crystal, symmetry, case, method, remark, result, observed
AgAuGa2Se4, I-4, -, r2SCAN, doubtful: the gap is so narrow that the bands may be inverted, mean electron mass 0.04 m_e, -
MgCdZnO₃, P3̄m1, -2% uniaxial strain parallel to [0001], HSE06, -, calculated smallest direct gap 2.783 eV, -
LaCu₄In₂, I4/mmm, -, HSE06, -, calculated band gap 0.00 eV, -
anticotunnite dilithium oxide, -, +0.5% uniaxial strain parallel to [010], HSE06+BSE, -, binding energy of the lowest direct exciton 0.944 eV; energy of the lowest bright exciton 6.515 eV; refractive index at 589 nm with excitons 1.810, "unstrained Li2O (Fm-3m): refractive index = 1.644 (at 589 nm, handbook value)"
CuAg2Al, I4/mmm, on the lattice of CuAg2In, TM, -, density of states within about 0.2 eV of the Fermi level 0.328 states/eV per atom; mean Fermi velocity 10.59 10⁵ m/s, -
Ir₃Ga₂Al, P4/mmm, "ε_biax = +1.5% in the (001) plane, all other strains zero", LDA, "doubtful: the average over energy may be far from the value at the Fermi level itself, and can even change the other way", density of states within about 0.2 eV of the Fermi level 0.429 states/eV per atom, -
monoclinic nickel diphosphide, -, biaxially strained by +3% in the (010) plane, PET-OMat-S (machine-learned potential), -, volume 15.6 Å³/atom, unstrained NiP2 (C2/c): volume = 14.59 Å³/atom (diffraction)
Ti4NiPt3Ge4, P-43m, -, LDA, doubtful: it includes the strain energy of another functional's geometry, energy of formation -0.86 eV/atom, -